First-principles data

Calculations on cubic MgS (magnesium sulphide) [#216] with DFT (LDA) yield a longitudinal speed of sound in a polycrystal of 6.368 km/s, a transverse speed of sound in a polycrystal of 2.964 km/s and an elastic Debye temperature of 355.4 K.

With DFT-PBE, we obtain for zinc-blende cadmium(II) selenide [#216] an energy of formation of -0.62 eV/atom. In experiments on CdSe (wurtzite, P63mc), the formation enthalpy is -34.6 kcal/mol, or -0.75 eV/atom (298 K).

Calculations on rhombohedral Al4C3 [R-3m] with GW (G0W0 from PBE) yield a calculated band gap of 2.10 eV. In experiments on it, the band gap is 2.0 eV (approximate value).

Calculations on calcium acetylide-I [#139] (at 20 GPa) with DFT-r2SCAN yield a change in volume of -19.39 %.

Calculations on W2IrAg [Pmm2] with DFT-PBEsol yield a Poisson's ratio (Hill average) of 0.305, a longitudinal speed of sound in a polycrystal of 5.067 km/s, a transverse speed of sound in a polycrystal of 2.685 km/s and an elastic Debye temperature of 361.1 K.

With PET-MAD-S 1.6 (machine-learned potential), we obtain for body-centered cubic metallic lithium (-1.5% biaxial strain in the (001) plane) a volume of 21.3 Å³/atom. Experimentally, unstrained Li (Im-3m) has a volume of 21.63 Å³/atom (293 K, diffraction).

With PET-OMAD-S (machine-learned potential), we obtain for CaWO4 [I41/a] a volume of 12.8 Å³/atom. When it is measured, the volume is 13.02 Å³/atom (298 K, diffraction).

Calculations on cubic Mg₃BPb [#221] with DFT-PBEsol (remark: without LO-TO splitting) yield a top optical phonon of 535 cm-1.